Simulation summary

Compound & Symmetry & Method & Volume [Å³/atom] & experiment \\
\hline
α-WB & I41/amd & r²SCAN & 10 & volume = 10.27 Å³/atom (diffraction) \\